First-principles data

When PbClI [P4/nmm] is calculated with DFT-PBEsol, the atomic volume is 29.5 Å3/atom.
When tetragonal AlZrSc [I4mm, tetragonal] is calculated with DFT-PBEsol, the atomic volume is 20.3 Å3/atom.
We ran CHGNet 0.3.0 (machine-learned potential) on tetragonal barium zirconate (BaZrO3) [I4/mcm, tetragonal] (remark: doubtful) and found that its atomic volume is 15.4 Å3/atom. Experimentally, BaZrO3 (Pm-3m) has a volume of 14.73 Å³/atom (diffraction).
We ran OFR2 on cubic GaMnIrFe [F-43m, cubic] and found that its atomic volume is 13.0 Å3/atom.
When tetragonal Ag2LiPSe4 [I-42m, tetragonal] is calculated with DFT-PBEsol, the atomic volume is 24.1 Å3/atom.
When orthorhombic BiInO4 [Cmmm, orthorhombic] is calculated with SevenNet-0 (machine-learned potential), the atomic volume is 14.1 Å3/atom.
We ran PET-OMat-S (machine-learned potential) on tetragonal Al4Ni2PtCo [P4mm, tetragonal] and found that its atomic volume is 12.6 Å3/atom.
When tetragonal SnCdTe2 [P4/mmm, tetragonal] is calculated with DFT (r2SCAN), the atomic volume is 30.0 Å3/atom.
When rhombohedral potassium hexafluorobromate (KBrF6) [R-3m, rhombohedral] is calculated with PET-OMAD-S+D3(BJ) (machine-learned potential), the atomic volume is 14.9 Å3/atom.
We ran hybrid DFT (HSE06) on HfZrW4 [F-43m] and found that its atomic volume is 18.3 Å3/atom.
We ran DFT-PBEsol on hexagonal Sn3Pt2Sc3 [P-62m, hexagonal] and found that its atomic volume is 19.9 Å3/atom.
When MgTe [Cmc21] is calculated with DFT (LDA), the atomic volume is 32.9 Å3/atom. In the lab, MgTe (P63mc) shows a volume of 33.00 Å³/atom (diffraction).